- SiGe2N4 (Imma): DFT-LDA volume 9.1 Å³/atom
- MnP-type nickel monosilicide (Pnma, No. 62): DFT (PBE) volume 12.2 Å³/atom [experiment: volume 12.10 Å³/atom (diffraction)]
- ZrMoIr2Si2 (Pmn2_1, No. 31): MACE-MPA-0 (machine-learned potential) volume 15.1 Å³/atom
- Sr2HfTiO6 (Fm-3m, No. 225): SevenNet-0 (machine-learned potential) volume 13.2 Å³/atom